crystal, symmetry, observed, functional, cell volume per atom [Å3/atom]
Mn-Ni-Pt compound MnNi2Pt8, C2/m, -, DFT-r2SCAN, 14.5
B12 H12 Th1, Cc, -, DFT-r2SCAN, 9.9
Au-Ga-Sn compound Au4Ga3Sn3, P3m1, -, DFT-r2SCAN, 21.5
LiAlI4, I-4, -, r²SCAN+rVV10, 38.3
Nb-Ir-Au compound Nb2IrAu, P4/mmm, -, DFT-r2SCAN, 16.6
TlHgMn2Cl8, P-1, -, r²SCAN+U+rVV10, 25.3
Y2IrSi, P21/m, -, DFT-r2SCAN, 22.1
Nb2Ir2InSb, I-42d, -, DFT-r2SCAN, 19.9
C12H12CuN2O7S, P-1, -, r²SCAN+rVV10, 9.4
tellurium, C2/m, Te (P3121): volume 34.00 Å³/atom (diffraction), r²SCAN+rVV10, 32.0
Na3Sc3TiTe8 (sodium scandium titanium telluride), R-3m, -, r²SCAN+rVV10, 29.5
Cs5Sb2Br12, C2/m, -, r²SCAN+rVV10, 47.9
Ra2AgCl6 (radium silver chloride), P21/c, -, r²SCAN+rVV10, 29.7
Ti-Fe-Al compound TiFe2Al5, I4/mmm, -, DFT-r2SCAN, 14.1
C7H5CaNO5, P21/c, -, r²SCAN+rVV10, 11.0
Cl4 Cs2 Ir1 O2, I4/mmm, -, r²SCAN+rVV10, 27.0
ScZr2Zn2, Cmcm, -, DFT-r2SCAN, 19.4
Ba-Au-In-Sn compound Ba2Au4In3Sn, P-4m2, -, DFT-r2SCAN, 26.4
Ba2Au3Ge5 (barium gold germanide), Ibam, -, DFT-r2SCAN, 22.8
BaZn2SnCl8 (barium zinc tin chloride), P-3, -, r²SCAN+rVV10, 26.8
Ir-Cu-Zn compound IrCuZn, P3m1, -, DFT-r2SCAN, 13.2
La-Y-Rh-Sn compound La2YRh4Sn3, P-4m2, -, DFT-r2SCAN, 22.4
Mg-Zn-Ga compound Mg2Zn4Ga3, P-1, -, DFT-r2SCAN, 16.8
Pb2InI5 (lead indium iodide), I4/mcm, -, r²SCAN+rVV10, 37.0
Ba2 N2 O11 Ti6, Cm, -, DFT-r2SCAN, 12.9
La-Ag compound LaAg2, P6/mmm, -, DFT-r2SCAN, 24.8
praseodymium scandium borate, C2/c, volume 11.00 Å³/atom (diffraction), DFT-r2SCAN, 11.1
La2IrCuGe4 (lanthanum iridium copper germanide), Amm2, -, DFT-r2SCAN, 20.5
Cs2AgZnF6 (cesium silver zinc fluoride), I4/mmm, -, DFT-r2SCAN, 16.4
Mg2TaPt3Sb3, Cc, -, DFT-r2SCAN, 20.7
Hg1 K2 O10 Si4, P-1, -, DFT-r2SCAN, 15.0
Y-Fe-Zn compound Y2FeZn, P4/mmm, -, DFT-r2SCAN, 22.0